## Na2Ti2As2O in I4/mmm
SCAN results
heat of formation: -1.43 eV per atom

## pyrophanite (manganese metatitanate)
revPBE+D3 results
remark: D3 may have made this false; without LO-TO splitting
highest Γ-point phonon frequency: 638 1/cm
expt.: highest zone-centre phonon = 684 cm⁻¹ (ilmenite, ceramic, 300 K, Raman spectroscopy)

## spinel Cr2Se4Zn
AM05 results
cell volume per atom: 20.3 Å³/atom

## Sn2Ta2O7 in Fd-3m
rVV10 results
calculated energy gap: 1.55 eV